DFT results

DFT-PBE run on monoclinic Ag₃Ir₂LiO₆ (space group C2/m, monoclinic) finished: magnetic moment = 0.17 Bohr magnetons per atom
DFT-PBE run on tetragonal AlGeLa (space group I4₁md, tetragonal) finished: crystal density = 5.58 g/cm³, signed distance to the hull of all other phases (positive above) = -63 meV/atom, cohesive energy = 4.51 eV/atom, electronic density of states at the Fermi level N(EF) = 0.16 per eV per atom
r2SCAN+U+rVV10 run on rhombohedral F₃Lu (space group R3̄c, rhombohedral) finished: magnetic moment = 0.00 Bohr magnetons per atom
hybrid DFT (HSE06) run on K2NaInBi2 (space group Ibam) finished: calculated lowest direct bandgap = 0.64 eV
r2SCANh run on Ba4HfTi3O12 (space group R3m) finished: average volume per atom = 13.3 Å3/atom
DFT (r2SCAN) run on Heusler GaNbRu₂ (space group Fm3̄m, cubic) finished: heat of formation = -0.59 eV/atom
r2SCAN+U run on monoclinic CoF₄Fe₂O₂ (space group P2₁, monoclinic) finished: crystal density = 4.56 g/cm³, signed distance to the hull of all other phases (positive above) = 19 meV/atom
AFQMC on cohesion (with the RPA's size correction) run on monoclinic Be₁₁C₄N₂ (space group C2/m, monoclinic) finished: AFQMC cohesive energy = 5.10 eV/atom, correlation fraction of the cohesive energy (E_coh^corr/E_coh) = 26 %
DFT (r2SCAN) run on cubic Co₂TiZn (space group Fm3̄m, cubic) finished: heat of formation = -0.29 eV/atom
DFT (r2SCAN) run on KCN (space group Amm2) finished: calculated lowest direct bandgap = 5.58 eV
DFT (r2SCAN) run on orthorhombic FeLi₂N₂ (space group Ibam, orthorhombic) finished: largest local moment = 2.31 μ_B, saturation magnetisation μ_0M_s = 0.00 T, spin polarization ratio at the Fermi energy (absolute value) = 0.0 %, magnetic energy difference ΔE = E_other − EFM (lowest-energy other order) = -242 meV per magnetic atom
DD-r2SCANH with spin-orbit coupling run on Rb3ZnP2H (space group Cm) finished: DD-r²SCANH Eg(min. direct) − Eg(fundamental) = 0.17 eV
DFT (r2SCAN) run on RbKCrO4 (space group P3m1) (remark: the crystal is unstable) finished: energy cost of O₂ loss = 4.46 eV per molecule
HSE06+D3 run on rhombohedral Br₄CdPb (space group R3̄m, rhombohedral) finished: average volume per atom = 30.8 Å3/atom
DFT (r2SCAN) run on orthorhombic CrF₄Li (space group Cmmm, orthorhombic) finished: heat of formation = -3.13 eV/atom
DFT (r2SCAN) run on K2Al2O3F2 (space group C2/m) finished: crystal density = 2.60 g/cm³, signed distance to the hull of all other phases (positive above) = 23 meV/atom, cohesive energy = 5.25 eV/atom
r2SCAN+rVV10 run on NbNiAl (space group Cmcm) (remark: the magnetic order is undecided) finished: largest local moment = 0.37 μ_B, saturation magnetisation μ_0M_s = 0.23 T, spin polarization ratio at the Fermi energy (absolute value) = 14 %, magnetic energy difference ΔE = E_other − EFM (lowest-energy other order) = 0.0 meV per magnetic atom
HSE06+D3 run on monoclinic BeBr₄Cs₃H (space group C2/m, monoclinic) finished: magnetic moment = 0.00 Bohr magnetons per atom
r2SCAN+rVV10 run on monoclinic Cl₅F₂InSc₂ (space group C2/m, monoclinic) finished: average volume per atom = 23.4 Å3/atom
r2SCAN with independent particles and HSE06's gap, at 589 nm run on Bi2Si2O7 (space group P-1), gap: HSE06, wavelength: 589, thickness: 500 finished: real part of the refractive index at 589 nm (provided the direct gap exceeds the photon energy) = 2.00, birefringence Δn at 589 nm for a photon energy below the direct gap = 0.051
r2SCAN+rVV10 run on Li2CoO2 (space group I-4m2) finished: largest local moment = 2.37 μ_B, saturation magnetisation μ_0M_s = 0.37 T, magnetic energy difference ΔE = E_other − EFM (lowest-energy other order) = -106 meV per magnetic atom
DFT-PBE run on Cs2Cu2ZrTe4 (space group P42/mcm), no spin finished: heat of formation = -0.77 eV/atom
r2SCAN+rVV10 run on trigonal Fe₄P₈Ti₃ (space group P3̄m1, trigonal) finished: largest local moment = 2.23 μ_B, saturation magnetisation μ_0M_s = 0.32 T, spin polarization ratio at the Fermi energy (absolute value) = 13 %, magnetic energy difference ΔE = E_other − EFM (lowest-energy other order) = -28 meV per magnetic atom
r2SCAN+rVV10 run on tetragonal Cs₂NbSe₄Tl (space group I4̄2m, tetragonal) finished: average volume per atom = 36.0 Å3/atom
DFT (r2SCAN) run on trigonal Bi₂Cd₂Rb (space group P3̄m1, trigonal) finished: calculated band gap = 0.00 eV
DFT (r2SCAN) run on Tm5Al2Si (space group I4/mcm) finished: heat of formation = -0.48 eV/atom
DFT (r2SCAN) run on Sr2MgMoO6 (space group I4/m) finished: calculated band gap = 2.57 eV; vs experiment: band gap 2.7 eV (powder, diffuse reflectance)
r2SCAN+U run on NiFe2O4 (space group Pmma) finished: crystal density = 5.23 g/cm³; vs experiment: NiFe2O4 (spinel, Fd-3m): density 5.38 g/cm³ (X-ray density)
vdW-DF-cx run on NaTbCl4 (space group P-1) finished: crystal density = 3.61 g/cm³, signed distance to the hull of all other phases (positive above) = 8 meV/atom
DFT (r2SCAN) run on monoclinic Li₃Mo₅N₈ (space group P2/m, monoclinic), spin polarisation off finished: average volume per atom = 9.4 Å3/atom
DFT (r2SCAN) run on orthorhombic AlCsTe₄Zn₂ (space group C222, orthorhombic) finished: magnetic moment = 0.00 Bohr magnetons per atom
DFT (r2SCAN) run on monoclinic FeHNa₂O₃ (space group Cc, monoclinic) finished: heat of formation = -1.57 eV/atom